Calculated properties

| Compound | Symmetry | Case | Functional | Theoretical band gap [eV] | measured |
|---|---|---|---|---|---|
| P1 S3 Zn1 | R-3 | ultrathin sheet, 1 ML | LDA | 2.1 | bulk P1 S3 Zn1 (C2/m): band gap 3.3 eV (optical absorption) |